Relaxed structures from a DFT study of interstitial As in Al2O3 (R-3c)

They can include metastable forms and reference structures, such as a clean host or a free molecule. Learned potentials proposed many of the starting structures, and made any amorphous part.

A periodic cell (Al32AsO48, charge -1), relaxed in r2SCAN with forces of up to 0.50 eV/Å left:
81
Lattice="-4.7595 -8.2436 0 -9.5189 0 0 -4.7595 -2.7479 -8.6638" pbc="T T T"
Al -14.24 -8.217 -8.458
Al -9.507 -8.225 -8.417
Al -7.151 -4.092 -8.409
Al -11.992 -4.026 -8.157
O -13.797 -4.291 -7.818
O -15.906 -8.197 -7.664
O -11.029 -2.464 -7.681
O -13.321 -9.588 -7.604
O -8.561 -9.593 -7.614
O -11.151 -8.344 -7.587
O -13.541 -6.77 -7.584
O -8.82 -6.72 -7.588
O -6.277 -5.488 -7.61
O -8.802 -4.211 -7.577
O -6.416 -2.613 -7.563
O -11.007 -5.479 -7.538
Al -7.169 -6.756 -6.75
Al -11.909 -6.912 -6.726
Al -4.733 -2.769 -6.746
Al -9.467 -2.714 -6.73
Al -16.446 -9.322 -6.443
Al -11.901 -9.63 -6.251
Al -14.281 -5.486 -6.32
Al -9.51 -5.493 -6.266
O -12.537 -3.679 -6.279
O -14.826 -9.629 -5.502
O -7.876 -7.968 -5.478
O -10.326 -9.689 -5.398
O -12.599 -8.185 -5.391
O -10.436 -6.863 -5.406
O -15.198 -6.844 -5.423
O -12.691 -5.832 -5.361
O -7.866 -5.556 -5.431
O -10.157 -4.028 -5.379
O -5.504 -4.024 -5.408
O -8.041 -2.755 -5.408
As -12.522 -2.379 -4.97
Al -11.817 -4.435 -4.703
Al -14.251 -8.211 -4.564
Al -9.515 -8.25 -4.588
Al -7.171 -4.124 -4.571
Al -11.91 -6.979 -4.065
Al -7.14 -6.852 -4.112
Al -4.893 -2.842 -3.966
Al -9.519 -2.737 -4.043
O -6.236 -8.243 -3.278
O -8.79 -6.972 -3.269
O -11.179 -5.425 -3.278
O -8.592 -4.15 -3.254
O -10.982 -8.266 -3.204
O -13.556 -7.015 -3.209
O -6.416 -5.39 -3.245
O -3.892 -4.201 -3.153
O -6.473 -2.871 -3.204
O -8.777 -1.246 -3.218
O -4.051 -1.222 -3.169
O -10.96 -2.832 -2.943
Al -9.523 -5.502 -2.425
Al -4.784 -5.533 -2.371
Al -7.158 -1.385 -2.296
Al -2.364 -1.355 -2.34
Al -14.285 -8.252 -1.915
Al -9.529 -8.239 -1.902
Al -11.918 -4.092 -1.942
Al -7.16 -4.128 -1.911
O -7.884 -8.324 -1.058
O -5.494 -6.757 -1.081
O -10.242 -6.734 -1.128
O -12.821 -5.49 -1.079
O -8.051 -5.506 -1.092
O -10.242 -4.279 -1.086
O -5.518 -4.233 -1.054
O -7.901 -2.667 -1.106
O -3.147 -2.621 -1.062
O -5.699 -1.362 -1.058
O -10.501 -1.3 -1.071
O -12.642 -8.353 -1.049
Al -9.571 -2.752 -0.352
Al -11.888 -6.858 -0.319
Al -7.129 -6.859 -0.226
Al -4.805 -2.719 -0.236

A periodic cell (Al32AsO48, charge +5), relaxed in r2SCAN with forces of up to 0.60 eV/Å left:
81
Lattice="-4.7595 -8.2436 0 -9.5189 0 0 -4.7595 -2.7479 -8.6638" pbc="T T T"
Al -14.296 -8.241 -8.48
Al -11.897 -4.153 -8.481
Al -7.117 -4.119 -8.48
Al -9.517 -8.252 -8.266
O -13.354 -9.602 -7.611
O -15.906 -8.339 -7.569
O -13.457 -6.817 -7.594
O -6.306 -5.558 -7.594
O -11.007 -5.498 -7.569
O -8.767 -4.255 -7.612
O -13.547 -4.135 -7.593
O -11.19 -2.655 -7.612
O -6.399 -2.674 -7.569
O -8.57 -9.609 -7.538
O -11.166 -8.393 -7.538
O -8.816 -6.752 -7.538
As -14.277 -5.503 -6.878
Al -9.517 -2.757 -6.883
Al -11.818 -6.918 -6.731
Al -7.212 -6.929 -6.731
Al -4.764 -2.667 -6.731
Al -16.643 -9.638 -6.27
Al -11.915 -9.631 -6.27
Al -9.513 -5.486 -6.27
O -15.002 -9.744 -5.455
O -15.06 -6.782 -5.48
O -12.78 -5.544 -5.48
O -5.474 -4.192 -5.482
O -10.244 -4.014 -5.455
O -8.066 -2.757 -5.455
O -10.249 -9.776 -5.402
O -12.622 -8.14 -5.357
O -7.834 -8.126 -5.402
O -10.47 -6.857 -5.403
O -7.868 -5.621 -5.358
O -12.822 -2.753 -5.358
Al -14.283 -8.328 -4.608
Al -9.518 -8.252 -4.581
Al -11.83 -4.097 -4.609
Al -7.201 -4.089 -4.609
Al -14.277 -5.505 -4.399
Al -9.517 -2.757 -4.305
Al -11.82 -6.957 -4.049
Al -7.244 -6.906 -4.049
Al -4.728 -2.65 -4.049
O -6.177 -8.208 -3.303
O -13.568 -6.855 -3.305
O -11.227 -5.38 -3.304
O -6.284 -5.439 -3.305
O -3.94 -4.214 -3.305
O -6.39 -2.924 -3.304
O -10.952 -8.289 -3.249
O -8.831 -6.99 -3.25
O -8.654 -4.053 -3.191
O -11.07 -2.855 -3.191
O -8.827 -1.358 -3.191
O -4.01 -1.232 -3.25
Al -9.555 -5.554 -2.425
Al -7.077 -1.391 -2.425
Al -2.402 -1.326 -2.425
Al -4.758 -5.505 -2.067
Al -9.518 -8.252 -1.893
Al -14.296 -8.209 -1.889
Al -11.925 -4.169 -1.89
Al -7.09 -4.135 -1.89
Al -9.518 -2.757 -1.742
O -10.254 -4.268 -1.156
O -7.842 -2.64 -1.156
O -10.457 -1.363 -1.156
O -7.853 -8.357 -1.098
O -12.638 -8.349 -1.128
O -10.261 -6.76 -1.099
O -8.04 -5.502 -1.129
O -3.116 -2.665 -1.129
O -5.68 -1.399 -1.099
O -5.484 -6.777 -1.02
O -12.813 -5.497 -1.021
O -5.497 -4.242 -1.02
Al -11.888 -6.899 -0.23
Al -7.162 -6.877 -0.229
Al -4.745 -2.737 -0.229

A periodic cell (Al32AsO48, charge +2, atomic moments summing to 0.7 μB), relaxed in r2SCAN with forces of up to 0.12 eV/Å left:
81
Lattice="-4.7595 -8.2436 0 -9.5189 0 0 -4.7595 -2.7479 -8.6638" pbc="T T T"
Al -14.287 -8.266 -8.43
Al -9.521 -8.265 -8.429
Al -11.905 -4.137 -8.429
O -8.591 -9.635 -7.59
O -15.939 -8.386 -7.591
O -11.178 -8.364 -7.576
O -13.547 -6.779 -7.576
O -10.99 -5.522 -7.575
O -11.184 -2.645 -7.591
O -13.404 -9.595 -7.482
O -8.812 -6.833 -7.482
O -6.177 -5.561 -7.528
O -8.858 -4.27 -7.528
O -13.498 -4.237 -7.481
O -6.4 -2.59 -7.528
Al -7.143 -4.14 -7.142
Al -7.123 -6.944 -6.75
Al -9.583 -2.759 -6.75
Al -11.905 -6.889 -6.745
Al -4.73 -2.721 -6.75
Al -16.664 -9.636 -6.384
Al -11.905 -9.579 -6.244
Al -14.234 -5.543 -6.244
Al -9.575 -5.544 -6.244
O -7.831 -5.548 -5.496
O -5.589 -4.034 -5.498
O -8.018 -2.846 -5.497
O -10.261 -9.751 -5.426
O -12.624 -8.135 -5.409
O -15.205 -6.882 -5.427
O -10.467 -6.889 -5.41
O -12.623 -5.645 -5.409
O -10.249 -4.034 -5.427
O -15.1 -9.749 -5.33
O -7.832 -8.231 -5.329
O -12.782 -2.692 -5.331
Al -14.24 -8.225 -4.589
Al -9.581 -8.243 -4.588
Al -11.895 -4.198 -4.589
Al -7.146 -4.141 -4.435
Al -11.904 -6.889 -4.079
Al -7.123 -6.83 -4.091
Al -9.485 -2.817 -4.091
Al -4.828 -2.777 -4.091
Al -2.386 -1.392 -3.64
O -6.154 -8.184 -3.331
O -13.54 -6.989 -3.251
O -8.798 -6.959 -3.318
O -11.174 -5.42 -3.25
O -3.878 -4.163 -3.318
O -11.143 -2.978 -3.331
O -8.761 -1.299 -3.318
O -4.14 -1.26 -3.331
O -10.999 -8.256 -3.25
O -6.418 -5.388 -3.24
O -8.589 -4.148 -3.239
O -6.428 -2.887 -3.24
Al -9.517 -5.514 -2.396
Al -4.771 -5.51 -2.396
Al -7.147 -1.402 -2.396
Al -14.216 -8.219 -1.956
Al -9.597 -8.225 -1.955
Al -11.902 -4.222 -1.956
Al -7.145 -4.141 -1.851
As -2.385 -1.394 -1.258
O -12.58 -8.372 -1.107
O -5.513 -6.795 -1.085
O -10.284 -6.733 -1.107
O -12.851 -5.562 -1.107
O -8.085 -5.479 -1.055
O -5.516 -4.287 -1.055
O -10.259 -4.229 -1.085
O -7.835 -2.659 -1.055
O -5.664 -1.401 -1.085
O -8.096 -8.079 -1.01
O -3.261 -2.999 -1.01
O -10.078 -1.347 -1.008
Al -11.905 -6.889 -0.305
Al -7.145 -6.826 -0.2
Al -9.471 -2.799 -0.2
Al -4.821 -2.798 -0.199
